Calculated properties

crystal & symmetry & method & volume [Å³/atom] & expt. \\
\hline
hexagonal CsIF₂ & P6₃/mmc & r2SCAN & 33 & - \\
triclinic C₉H₁₄Br₅Cu₂N & P-1 & r2SCAN+rVV10 & 13 & - \\
trigonal lutetium fluoride (LuF₃) & P-3m1 & r2SCAN & 14 & - \\
monoclinic Zn₂InVO₆ & C2/c & r2SCAN & 12 & - \\
monoclinic Tl₂RaBr₈ & C2/m & r2SCAN+rVV10 & 37 & - \\
monoclinic La₈Ir₄In & C2/m & r2SCAN & 31 & - \\
monoclinic CuCr(PO₄)₂ & P2₁/m & r2SCAN+U & 11 & - \\
NdAu2In & Fm-3m & r2SCAN & 22 & volume = 21.71 Å³/atom (diffraction) \\